Nd2W3O12 (C2/c): calculated and measured properties

Formation energy. Calculations give -2.659 eV/atom with hybrid DFT (HSE06) and -2.842 eV/atom with DFT (r2SCAN). In the lab it is -4580.6 kJ/mol, or -2.7926 eV/atom (formation enthalpy).

Density. Calculations give 6.91 g/cm³ with DFT (r2SCAN) and 6.85 g/cm³ with hybrid DFT (HSE06). Measurements give 7030 kg/m³, or 7.03 g/cm³.

Volume. Calculations give 14.72 Å³/atom with hybrid DFT (HSE06) and 14.58 Å³/atom with DFT (r2SCAN). In the lab it is 14.36 Å³/atom (293 K, diffraction).